trigonal Ti$_{6}$O [P$\bar{3}$1c], (10$\bar{1}$0)-plane biaxial strain: +1.2% by SevenNet-0 (machine-learned potential) -> cell volume per atom 15.4 Å3/atom [observed: unstrained Ti6O (P-31c): volume 15.49 Å³/atom (diffraction)]
orthorhombic Nb$_{11}$Ta [Cmmm], pressure: 3 GPa by r2SCAN+D3(BJ)-ATM -> cell volume per atom 17.6 Å3/atom
La [I4/mmm] by N12 -> cell volume per atom 36.8 Å3/atom [observed: La (Fm-3m): volume 37.30 Å³/atom (diffraction)]
triclinic Ga$_{6}$AlBN$_{4}$As$_{4}$ [P1], (001)-plane biaxial strain: +1.5% by PET-OMat-S+D3(BJ) (machine-learned potential) -> cell volume per atom 15.9 Å3/atom
orthorhombic CoNi$_{2}$ [Cmcm] by EAM (force field) -> cell volume per atom 11.0 Å3/atom
tetragonal Hf$_{2}$Ge [I4/mcm] by DFT-r2SCAN -> cell volume per atom 19.2 Å3/atom
rhombohedral LiYbTe$_{2}$ [R$\bar{3}$m] by HSEsol -> cell volume per atom 26.8 Å3/atom
tetragonal NiPdAuZn$_{3}$ [I4/mmm], (110)-plane biaxial strain: -1.5% by DFT-HSE06 -> cell volume per atom 13.8 Å3/atom
ZrNi2Si2 [I4/mmm], -2% biaxial strain in the (100) plane by DFT-PBEsol -> cell volume per atom 13.1 Å3/atom [observed: unstrained ZrNi2Si2 (I4/mmm): volume 13.61 Å³/atom (diffraction)]
trigonal CsCuGeF$_{6}$ [P312] by PET-MAD-S 1.6 (machine-learned potential) -> cell volume per atom 18.5 Å3/atom
Sc8ZrN6 [R-3], at 4.5 GPa by DFT-PBEsol -> cell volume per atom 13.5 Å3/atom
tetragonal Ni$_{7}$Pd$_{9}$ [I4/mmm] by HISS (remark: doubtful: it relaxed to a cell whose proportions differ from the given one's by over 8%) -> cell volume per atom 14.0 Å3/atom
NbRh2Zn [Fm-3m] by MACE-MPA-0 (machine-learned potential) -> cell volume per atom 14.9 Å3/atom
monoclinic Cu$_{2}$HgSiSeS$_{2}$Te [Cm], +2% strain applied along the [001] axis by DFT-HSE06 -> cell volume per atom 22.6 Å3/atom
tetragonal Mg$_{4}$MnSe$_{4}$Te [I$\bar{4}$] by r2SCAN+rVV10 -> cell volume per atom 27.1 Å3/atom
tetragonal Ni$_{2}$V$_{2}$Si$_{3}$Ge [P4mm] by WC -> cell volume per atom 12.3 Å3/atom
triclinic ZnHgGe$_{2}$P$_{3}$As [P1] by PET-OMat-S (machine-learned potential) -> cell volume per atom 22.5 Å3/atom
beta-Lu$_{2}$Si$_{2}$O$_{7}$, pressure: 3 GPa by PET-OMAD-S (machine-learned potential) -> cell volume per atom 12.5 Å3/atom [observed: Lu2Si2O7 (C2/m) at ambient pressure: volume 12.51 Å³/atom (293 K, diffraction)]
monoclinic Li$_{2}$Ge$_{2}$Te$_{3}$ [C2/m] by DFT-HSE06 -> cell volume per atom 29.0 Å3/atom
Cu8Ga [I4/mmm], +1% uniaxial strain along [001] by GFN1-xTB (tight binding) -> cell volume per atom 14.6 Å3/atom
cubic Sr$_{2}$LuFeO$_{6}$ [Fm$\bar{3}$m], (001)-plane biaxial strain: +2% by MACE-MPA-0 (machine-learned potential) (remark: not the ground state) -> cell volume per atom 13.6 Å3/atom
MoRu3Ni2 [Amm2], -1% uniaxial strain along [100] by r2SCAN+rVV10 -> cell volume per atom 12.8 Å3/atom
rock-salt HgO [Fm$\bar{3}$m], pressure: 8 GPa by MS1 -> cell volume per atom 13.9 Å3/atom [observed: HgO (Imm2) at ambient pressure: volume 16.13 Å³/atom (diffraction)]
orthorhombic BaSeI [Immm] by DFT-PBEsol -> cell volume per atom 39.6 Å3/atom